compound & space group & method & ⟨m$_h$*⟩ [m_e] & lab value \\
\hline
cubic PbCsBr$_3$ & - & r2SCAN+rVV10, averaged at 300 K & 0.17 & PbCsBr3 (Pnma): hole mass = 0.26 m_e (angle-resolved photoelectron spectroscopy) \\
scheelite-type WCaO$_4$ & - & r2SCAN, averaged at 300 K & 3.20 & - \\
ZrGeO$_4$ & I4$_1$/a, tetragonal & r2SCAN, averaged at 300 K & 3.27 & - \\
KSbS$_2$ & R$\bar{3}$m, rhombohedral & r2SCAN+rVV10, averaged at 300 K & 1.32 & - \\